r2SCAN+rVV10 run on Sn2Ge2Sb5 (P-3m1) finished: atomic volume = 27.0 Å³/atom
r2SCAN+rVV10 run on trigonal ZrSnW2N6 (P-3, No. 147) finished: atomic volume = 15.4 Å³/atom
r2SCAN run on trigonal Co2Ru5 (P-3m1, No. 164) finished: atomic volume = 12.9 Å³/atom
r2SCAN+rVV10 run on monoclinic LaYSiS5 (P21/c, No. 14) finished: atomic volume = 23.8 Å³/atom
r2SCAN run on tetragonal PtThO (P4/nmm, No. 129) finished: atomic volume = 18.2 Å³/atom
r2SCAN+rVV10 run on monoclinic PdF4 (palladium tetrafluoride) (C2, No. 5) finished: atomic volume = 12.0 Å³/atom [measured: PdF4 (Fdd2): volume = 12.57 Å³/atom (diffraction)]
r2SCAN run on orthorhombic MnFe2P3 (Pnma, No. 62) finished: atomic volume = 11.7 Å³/atom
r2SCAN+rVV10 run on NiCu2GeP4 (I4/mmm) finished: atomic volume = 14.1 Å³/atom
r2SCAN run on triclinic Cu3ZrO4 (P-1, No. 2) finished: atomic volume = 11.2 Å³/atom
r2SCAN run on U3Si (I4/mmm) finished: atomic volume = 19.0 Å³/atom [measured: U3Si (Pm-3m): volume = 20.52 Å³/atom (diffraction)]
r2SCAN run on orthorhombic Y2Fe3Si4 (Cmcm, No. 63) finished: atomic volume = 16.1 Å³/atom
r2SCAN+U run on monoclinic Co2GeO5 (C2/c, No. 15) finished: atomic volume = 9.0 Å³/atom